B3CMo6 (No. 38), -1.5% biaxial strain in the (001) plane
functional: DFT (LDA)
volume: 10.7 Å^3/atom

Sn2ReMoS8 (P3m1)
functional: rVV10
volume: 20.8 Å^3/atom

As2Ga3InP2 (No. 156), at 4 GPa
functional: DFT-HSE06
volume: 21.9 Å^3/atom

ordered Si0.5Ge0.5 (No. 186), +1% biaxial strain in the (10-10) plane
functional: Tersoff (force field)
volume: 21.6 Å^3/atom

ScAl4N5 (I-4m2)
functional: DFT-r2SCAN
volume: 11.2 Å^3/atom

Ga2AlB2P5 (R3m)
functional: PET-OMAD-S (machine-learned potential)
volume: 16.6 Å^3/atom

Mn2PdPt (No. 123)
functional: DFT-PBEsol
remark: not the ground state
volume: 14.4 Å^3/atom

Co2CuNb (No. 123)
functional: OFR2
volume: 11.9 Å^3/atom

scheelite O4ScV
functional: DFT-PBEsol
volume: 10.3 Å^3/atom
experimental value: O4ScV (I41/amd): volume 11.72 Å³/atom (diffraction)

Heusler InMgPd2
functional: DFT-r2SCAN
volume: 16.6 Å^3/atom

GeNi (No. 141)
functional: DFT-HSE06
volume: 12.7 Å^3/atom
experimental value: GeNi (Pnma): volume 13.40 Å³/atom (diffraction)

AlNb2W3 (No. 123)
functional: SCAN+rVV10
volume: 16.1 Å^3/atom

Ca2CdS3 (Immm)
functional: DFT-r2SCAN
volume: 23.5 Å^3/atom

K2NiF4-type Ba2O4Zr, -4.5% biaxial strain in the (001) plane
functional: rigid-ion Morse (force field)
volume: 15.9 Å^3/atom
experimental value: unstrained Ba2O4Zr (I4/mmm): volume 17.16 Å³/atom (diffraction)

FeMnNi5Pt (No. 123)
functional: DFT-HSE06
volume: 12.2 Å^3/atom

C3TaTi2 (No. 164)
functional: PET-OMat-S (machine-learned potential)
volume: 10.6 Å^3/atom

Mg2Pb2S5Sn (No. 160)
functional: DFT-HSE06
volume: 22.5 Å^3/atom

BHfSTi (No. 160)
functional: vdW-DF3-opt1
volume: 14.3 Å^3/atom

Cd4MgSe2Te3 (No. 160), at 2 GPa
functional: PET-OMat-S (machine-learned potential)
volume: 31.8 Å^3/atom

Al5InP3Sb3 (No. 156)
functional: MS1
volume: 25.7 Å^3/atom

W7Ge (Pm-3)
functional: rVV10
volume: 16.4 Å^3/atom

zinc-blende CdTe (F-43m), +1.6% uniaxial strain along [110]
functional: bond-order (force field)
volume: 34.3 Å^3/atom
experimental value: unstrained CdTe (F-43m): volume 34.01 Å³/atom (diffraction)

Hf3Bi (Pm-3n)
functional: DFT-r2SCAN
volume: 22.2 Å^3/atom

Ni3C (R-3c), +2.4% biaxial strain in the (0001) plane
functional: MACE-MPA-0 (machine-learned potential)
volume: 10.0 Å^3/atom

AgCsRbSb (No. 40), +3% biaxial strain in the (001) plane
functional: PET-OMAD-S (machine-learned potential)
volume: 40.3 Å^3/atom

AsNbP3Ta (No. 1)
functional: DFT-PBEsol
volume: 16.1 Å^3/atom

Ba3Au2Zn2As4 (P-3m1), +3% uniaxial strain along [1-100]
functional: DFT-PBEsol
volume: 25.7 Å^3/atom

MnNi2Pt2 (No. 12)
functional: HISS
remark: doubtful
volume: 14.2 Å^3/atom

AlMo3Nb2 (No. 166)
functional: vdW-DF3-opt2
volume: 16.5 Å^3/atom

Mo2V5 (No. 166)
functional: DFT-HSE06
volume: 13.7 Å^3/atom

As3Ga5N2 (No. 44)
functional: Hartree-Fock
volume: 18.0 Å^3/atom

N3Y2Zr (No. 12)
functional: BEEF-vdW
volume: 13.8 Å^3/atom